Calculated properties

- Ti4SiN3 (space group R-3m, No. 166): PBEsol (remark: without LO-TO splitting) top zone-centre optical mode 609 cm-1
- Sr5Se4Te (space group Immm): HSE06 calculated energy band gap 2.8 eV
- ZrAgAl2 (space group P4/mmm): PET-MAD-S 1.6 (machine-learned potential) formation energy -0.4 eV atom⁻¹
- SrPbNb2O8 (space group C2/m, No. 12): SevenNet-0 (machine-learned potential) minimum optical phonon frequency ω_min at the Γ point (imaginary modes negative) 65.44 cm-1
- IrWO4 (space group I41md, No. 109): vdW-DF-C09 (remark: doubtful: it includes the strain energy of another functional's geometry) formation energy -1.6 eV atom⁻¹
- Zr2ReRh (space group P4/mmm, No. 123), on the lattice of Zr2FeRh: PBEsol+SOC electronic density of states near the Fermi level (within about 0.2 eV) 0.311 states/eV per atom
- Mn3HgTe4 (space group P1, No. 1), +3% uniaxial strain along [010]: HSE12s net spin moment 0.0 Bohr magnetons per atom
- Na3In3SeS5 (space group P31m, No. 157), at 2 GPa: r2SCAN (remark: without LO-TO splitting) top zone-centre optical mode 292 cm-1
- barium hexafluorostannate (space group R-3m, No. 166), -2% uniaxial strain along [11-20]: PBEsol calculated minimum direct energy gap 5.042 eV
- AlIn3P4 (space group P-43m), -3% uniaxial strain along [111]: PBEsol minimum optical phonon frequency ω_min at the Γ point (imaginary modes negative) 61.78 cm-1
- lutetium tantalate (space group Cmc21, No. 36): SevenNet-l3i5 (machine-learned potential) incompressibility 114 GPa
- PbCdSnS3 (space group P3m1), +0.75% biaxial strain in the (0001) plane: HSE06 calculated energy band gap 0.9 eV
- SrRu2Si2 (space group I4/mmm): TPSS electronic density of states near the Fermi level (within about 0.2 eV) 0.415 states/eV per atom
- BaAs3 (space group C2/m), +1.6% biaxial strain in the (001) plane: vdW-DF3-opt2 atomic volume 28 Å^3/atom
- ZrW2Si6 (space group C222, No. 21): PET-MAD-S 1.6 (machine-learned potential) polycrystalline shear modulus in the Voigt-Reuss-Hill approximation 141.9 GPa, aggregate Young's modulus Y (VRH) 335.6 GPa, Poisson's ratio (Voigt–Reuss–Hill average) 0.182, longitudinal sound velocity vl (polycrystalline) 6.693 km/s, polycrystalline transverse sound velocity 4.172 km/s, Debye temperature ΘD from the average sound velocity 565.3 K
- Sc2SeS (space group R-3m, No. 166): SOGGA atomic volume 18 Å^3/atom
- CsAcTeSe (space group R3m, No. 160), +1% uniaxial strain along [11-20]: MACE-MPA-0 (machine-learned potential) atomic volume 44 Å^3/atom
- BeZnCdTe3 (space group Cc, No. 9): GLLB-SC calculated energy band gap 2.5 eV
- Cu2MgSnSe4 (space group I-42m): r2SCAN (remark: without LO-TO splitting) top zone-centre optical mode 296 cm-1
- Hg2MgSSe2 (space group P3m1, No. 156): PBEsol (remark: without LO-TO splitting) top zone-centre optical mode 347 cm-1
- MgCdS2 (space group P3m1), -3% uniaxial strain along [1-100]: r2SCAN+SOC calculated energy band gap 2.4 eV
- Sn4S3Se (space group C2/m, No. 12): PBEsol atomic volume 24 Å^3/atom
- SnPbGe2 (space group Pmc21), -1.6% biaxial strain in the (001) plane: r2SCAN lattice parameter a 4.322 Å, b lattice parameter 7.497 Å, unit-cell parameter c 7.281 Å, density 6.633 g/cc, mean distance to the closest neighbouring atom 2.649 Å, shortest center-to-vertex distance in the Sn coordination polyhedron 2.628 Å
- YInGa2N4 (space group I-4, No. 82), -2.4% biaxial strain in the (001) plane: r2SCAN total (electronic + ionic) dielectric constant 12
- SrVF6 (space group R-3m, No. 166): r2SCANh calculated energy band gap 2.3 eV
- Ag3InSb2 (space group I4/mmm, No. 139): r2SCAN (remark: doubtful) electronic density of states near the Fermi level (within about 0.2 eV) 0.352 states/eV per atom
- SiGeBi2Se6 (space group P31m, No. 157): PET-OMat-S+D3(BJ) (machine-learned potential) atomic volume 27 Å^3/atom
- cadmium sulfide (space group R3m, No. 160), +2.25% biaxial strain in the (0001) plane, other dimensions held: r2SCAN (remark: without LO-TO splitting) top zone-centre optical mode 279 cm-1 [measured: CdS (F-43m): highest zone-centre phonon 246 cm⁻¹ (film, 4.1 nm, 100 K, in situ resonant Raman)]
- tetragonal tungsten trioxide (space group P4/nmm, No. 129), +3% shear strain between [001] and [110]: r2SCAN minimum optical phonon frequency ω_min at the Γ point (imaginary modes negative) -173.3 cm-1
- Sn2PbTe3 (space group P6322, No. 182): LDA atomic volume 32 Å^3/atom
- NbVRu (space group I4mm, No. 107): PBEsol Debye temperature ΘD from the average sound velocity 416.5 K
- defect stannite zinc gallium selenide, on the lattice of ZnAl2Se4: LC-ωPBE calculated minimum direct energy gap 6.632 eV [measured: unstrained ZnGa2Se4 (defective stannite, I-42m): band gap 2.44 eV (single crystal, 0 K, temperature-dependent optical absorption)]